DFT (LDA) gives ZrS (P4/nmm) (under biaxial strain of -2.25% in the (001) plane) (remark: doubtful) an E_strained − E_unstrained of 18.99 meV per atom and a mean in-plane stress σ∥ (positive = tensile) of -5.474 GPa.
DFT-PBE gives ZrNb2MoN4 (Cm) (+3% (100) biaxial strain, out-of-plane dimension fixed) a calculated band gap Eg of 0.00 eV.
MACE-MPA-0 (machine-learned potential) predicts that PtMg2 (Fm-3m) (remark: without LO-TO splitting) has an ω_max(Γ) of 250 cm⁻¹.
DFT (r2SCAN) gives ordered In0.5Al0.5N (P4/mmm) (lattice fixed to that of GaAlN2) a calculated lowest direct bandgap of 4.303 eV. As measured, In0.5Al0.5N (alloy, wurtzite, P63mc) has an optical gap of 2.56 eV (film, sputtered on sapphire, degenerate n-type 10^20-10^21 cm-3, Burstein-Moss shifted).
DFT-PBE predicts that AgRuOS (R3m) has a crystal density of 7.324 g/cm^3, a mean distance to the closest neighbouring atom of 2.319 Å, an a-axis lattice constant of 3.136 Å, a length of lattice vector c of 20.52 Å and a mean distance between the ruthenium site and the 6 closest atoms of 2.247 Å.
DFT-PBEsol predicts that Sc2InAlN4 (P2/m) (+5.4% shear strain between [100] and [010]) has a calculated band gap Eg of 1.24 eV.
rigid-ion Morse (force field) predicts that ZrO2 (Pca21) has an average volume per atom of 11.4 Å³/atom. Experiment gives it a volume of 11.28 Å³/atom (diffraction).
DFT-PBEsol predicts that LaYO3 (P-3m1) (under biaxial strain of +3% in the (0001) plane) has an a-axis lattice constant of 3.890 Å, a length of lattice vector c of 11.39 Å, a crystal density of 6.139 g/cm^3, a mean distance to the closest neighbouring atom of 2.339 Å, a minimum distance from O to its nearest neighbors of 2.200 Å and a first-shell O bond distance (max.) of 3.085 Å.